Simulation summary

[mBJ] Lu2ScAlO6 [I4/m], at 4 GPa (remark: doubtful): orientationally averaged effective hole mass (harmonic average) = 1.545 mₑ
[optB88-vdW] orthorhombic Ba3HfTi2O9 [Amm2, No. 38] (remark: doubtful): orientationally averaged effective hole mass (harmonic average) = 1.408 mₑ
[GGA-PBEsol] Pb2ZrSnO6 [P4mm]: orientationally averaged effective hole mass (harmonic average) = 1.006 mₑ
[revPBE] PbMgFeH6 [F-43m], at 4 GPa: orientationally averaged effective hole mass (harmonic average) = 2.699 mₑ
[rSCAN] rhombohedral Cd5SSe4 [R3m, No. 160], +3% biaxial strain in the (001) plane: orientationally averaged effective hole mass (harmonic average) = 0.302 mₑ, energy difference ΔE with respect to the unstrained lattice = 13.65 meV atom⁻¹, mean biaxial stress (tension positive) = 2.528 GPa
[LDA (VWN)] cubic diamond (C), -3% biaxial strain in the (001) plane: orientationally averaged effective hole mass (harmonic average) = 0.332 mₑ [measured: unstrained C (diamond, Fd-3m): hole mass 1.1 m_e (300 K)]
[GGA-PBE] rhombohedral GeS [R3m, No. 160]: orientationally averaged effective hole mass (harmonic average) = 0.227 mₑ, arithmetic mean of the Voigt and Reuss shear moduli = 27.87 GPa, modulus of elasticity (Hill average) = 67.29 GPa, second-order elastic constant C11 = 105.5 GPa, second-order elastic constant C12 = 28.10 GPa [measured: GeS (orthorhombic layered, Pnma): hole mass 1.59 m_e (along b, 77 K, ARPES)]
[PBE+rVV10L] tetragonal Sr2HfTiO6 [P4mm, No. 99]: orientationally averaged effective hole mass (harmonic average) = 1.341 mₑ
[LDA] rhombohedral NaBiSn2O6 [R3, No. 146], at 4 GPa: orientationally averaged effective hole mass (harmonic average) = 1.568 mₑ
[r²SCAN] trigonal GaAlBN3 [P3m1, No. 156]: orientationally averaged effective hole mass (harmonic average) = 0.569 mₑ, arithmetic mean of the Voigt and Reuss shear moduli = 88.34 GPa, modulus of elasticity (Hill average) = 235.2 GPa, second-order elastic constant C11 = 316.8 GPa, second-order elastic constant C12 = 229.7 GPa
[RPBE] Ca2GeO4 [P21/c]: orientationally averaged effective hole mass (harmonic average) = 7.468 mₑ
[AM05] monoclinic SnGe4Te5 [Cm, No. 8]: orientationally averaged effective hole mass (harmonic average) = 0.194 mₑ
[r2SCAN+rVV10] ZnCdPb2O4 [P4mm] (remark: doubtful): orientationally averaged effective hole mass (harmonic average) = 1.245 mₑ
[PBE+D3(BJ)] trigonal W3MoS4Se4 [P3m1, No. 156]: orientationally averaged effective hole mass (harmonic average) = 0.826 mₑ
[GGA-PBE] orthorhombic Li2TaNbO6 [Amm2, No. 38], +4.5% biaxial strain in the (100) plane (remark: doubtful): orientationally averaged effective hole mass (harmonic average) = 4.211 mₑ
[AM05] tetragonal Sr2InTaO6 [P4/mmm, No. 123]: orientationally averaged effective hole mass (harmonic average) = 0.638 mₑ